Computed values

formula	space group	system	theory	remark	result	experimental value
PbSi5C6 (10-10)	P31m, no. 157	9.6 Å film	HSE06@PBE	-	electron affinity (EA) 4.0 eV	-
Zn2AsBr (11-20)	R3m, no. 160	6.1 Å film	LDA	-	⟨dNN⟩ 2.357 Å; height difference between the highest and lowest nuclei in the film 4.651 Å; min. internuclear distance 2.299 Å	-
wurtzite cadmium(II) oxide (10-10)	-	9.3 Å film	PBE	doubtful: it includes the strain energy of another functional's geometry	surface energy per unit area 0.9 J m-2	CdO (Fm-3m): mean surface energy 0.5 J/m² (rough surface enthalpy from heat of dissolution of powder, heat of solution calorimetry)
K2AuAs	Cmcm, no. 63	-	PET-OMAD-S+D3(BJ) (machine-learned potential)	-	ΘD (elastic) 183.6 K	-
AlGaAs2	P3m1	(11-20) surface, 8.0 Å film	PBEsol	-	calculated energy gap 1.4 eV	-
ordered Hf0.5Zr0.5O2	P2_1/m, no. 11	neutral Li interstitial, 24-atom cell	PBE	-	total spin magnetic moment of the cell 1 μ_B; largest on-site spin moment 0.259 μ_B	-
PtRu2GaAl2 (100)	Cmmm, no. 65	4.2 Å film	PBE	-	work function Φ 4.8 eV	-
WMo2S4Se2	Cm, no. 8	freestanding sheet, 1 layer	SevenNet-l3i5+D3(BJ) (machine-learned potential)	-	cleavage energy 0.5 J m-2	-
yttrium tantalate (YTaO4)	P2_1, no. 4	-	PBEsol	-	atomic volume 12 Å³/atom	YTaO4 (P2/c): volume 12.22 Å³/atom (diffraction)
Mg3ZnS4	Cmmm	neutral S vacancy (next to 4 Mg and 2 Zn), 32-atom cell, from the pure elements	MACE-MPA-0 (machine-learned potential)	-	formation energy E_f 3.1 eV	-
Zn8Se3STe4	I-4m2, no. 119	-	PET-OMAD-S (machine-learned potential)	-	bulk elastic modulus 56 GPa	-
LiF	Fm-3m	(110) surface, 7.2 Å film	PBE	-	IP 7.1 eV	LiF (Fm-3m): ionisation energy 12 eV (photoemission threshold, Eg + Ea)
vacancy-ordered double perovskite Cs2SnBr6	Fm-3m	-	PBEsol	-	calculated minimum direct band gap 1.273 eV	-
Sc4COCl4	P2/m, no. 10	-	PBE+D3(BJ)	-	average interlayer distance d 8.790 Å	-
ordered In0.75Ga0.25Se	Pm, no. 6	freestanding sheet, 1 layer	PBE0@PBE	-	calculated energy gap 3.0 eV	-
C	-	N substituting for C in a sheet, 12.5% N	HSEsol	doubtful	work function Φ 2.9 eV	-